Calculations on K₄Rb₂O₃ [Immm] with r2SCAN yield a volume of 22.9 Å³/atom.
Calculations on TiMnLiBr₆ [P312] with r²SCAN+U+rVV10 (remark: the magnetic order is undecided) yield a largest atomic moment of 4.55 μB, a magnetisation of 0.00 T and a lead of parallel spins over the best other order of 0.0 meV per magnetic atom.
Calculations on Ba3LaCrTc3O12 [Pmm2] with r²SCAN+U yield a largest atomic moment of 2.33 μB and a magnetisation of 0.00 T.
Calculations on TiZrRa₂O₆ [R3m] with r²SCANh yield a calculated band gap of 3.72 eV.
With r²SCAN+rVV10, we obtain for TlSbS₂ [P-1] a formation energy of -0.40 eV/atom.
With r²SCAN+U+rVV10, we obtain for TiTlCl₃ [C2/c] a net magnetic moment of 0.00 μB/atom.
Calculations on Ni₃Mg₂O₈ [R-3m] with r²SCAN+U yield a density of 4.35 g/cm³.
With r²SCAN+rVV10, we obtain for CsCl-type TlBr a volume of 30.7 Å³/atom. Measurements on it find a volume of 31.52 Å³/atom (diffraction).
With r2SCAN, we obtain for NiMnSe2 [R3m] a calculated band gap of 0.43 eV.
With r²SCANh, we obtain for VO [Pmmn] a calculated band gap of 2.89 eV.
With r2SCAN, we obtain for MgScCsSb₂ [I-4m2] a density of 4.05 g/cm³, an energy above competing phases of 29 meV/atom and a cohesive energy of 3.17 eV/atom.
Calculations on LuThNbO6 [Imm2] with r2SCAN yield a calculated least direct gap of 2.67 eV.
With r2SCAN, we obtain for AgCuY₂Sb₄ [I-42m] (NM calculation) a formation energy of -0.59 eV/atom.
Calculations on Mn₂NiO₄ [P4₁22] with r2SCAN yield a volume of 10.4 Å³/atom. As measured, Mn2NiO4 (Fd-3m) has a volume of 10.77 Å³/atom (diffraction).
Calculations on HgS₂O₇ [P2₁] with r2SCAN yield a density of 4.06 g/cm³, an energy above competing phases of 9 meV/atom and a cohesive energy of 3.77 eV/atom.
Calculations on GaMnLa₃Se₇ [P6₃] with r2SCAN yield a calculated least direct gap of 2.03 eV.
With r2SCAN, we obtain for FeTaB₃ [Cmcm] a formation energy of -0.53 eV/atom.
Calculations on In₃PdNi₂Th₃ [P-62m] (NM calculation) with r2SCAN yield a shear modulus of 39 GPa and a Young's modulus of 105 GPa.
Calculations on FeSbO₄ [I4₁/a] with a study of an altermagnet's splitting in HSE06 (with r²SCAN+U's k-mesh correction) (remark: from a coarse k-mesh) yield a mean altermagnetic splitting in HSE06 of 0.047 eV.
Calculations on MnVSi [Pnma] with r2SCAN yield a largest atomic moment of 2.42 μB, a magnetisation of 0.62 T, a size of the spin polarisation at Fermi level of 21 % and a lead of parallel spins over the best other order of 25 meV per magnetic atom.
With r2SCAN, we obtain for SnPtZr [P-62m] a density of 11.25 g/cm³, an energy above competing phases of 265 meV/atom, a cohesive energy of 5.77 eV/atom and a states at Fermi level of 0.24 per eV per atom.
With r2SCAN, we obtain for a VHfSi(001) slab [I4/mmm] a surface energy of 2.14 J/m2.
Calculations on Mo₃W₃K₂Se₆ [P31m] with r²SCAN+rVV10 yield a density of 6.91 g/cm³, an energy above competing phases of 30 meV/atom and a cohesive energy of 5.07 eV/atom.
Calculations on Ru₃Ta₇Y₂B₈ [Pmmm] with PBE yield a net magnetic moment of 0.00 μB/atom.
Calculations on TlLuSe2 [R-3m] with TASK yield a calculated excess of the least direct gap over the band gap in TASK of 1.40 eV.
With PBE, we obtain for BaZnPb [P63/mmc] a net magnetic moment of 0.00 μB/atom.
With r²SCAN+rVV10, we obtain for Hg₂AgBr₅ [Cm] a volume of 30.1 Å³/atom.
Calculations on WHf₄N₄ [P4/nmm] (NM calculation) with r2SCAN yield a formation energy of -1.68 eV/atom.
With HSE06, we obtain for SiO₂ [I4/mcm] a calculated least direct gap of 7.32 eV, a density of 2.38 g/cm³ and an energy above competing phases of 442 meV/atom. Measurements on SiO2 (P42/mnm) find an optical gap of 8.75 eV (single crystal, 290 K, optical absorption threshold). Measurements on SiO2 (amorphous, fused quartz glass) find a density of 2.2 g/cm³ (293 K).
Calculations on Sn₅Sb₂Te₈ [P-3m1] with HSE06 yield a calculated band gap of 0.00 eV.
With r2SCAN, we obtain for Ga₃ZnNiGd [Cmcm] a density of 8.11 g/cm³, an energy above competing phases of 12 meV/atom, a cohesive energy of 3.64 eV/atom and a states at Fermi level of 0.25 per eV per atom.
With r²SCAN+D4, we obtain for S₂Br₂ [Aea2] a calculated band gap of 2.27 eV.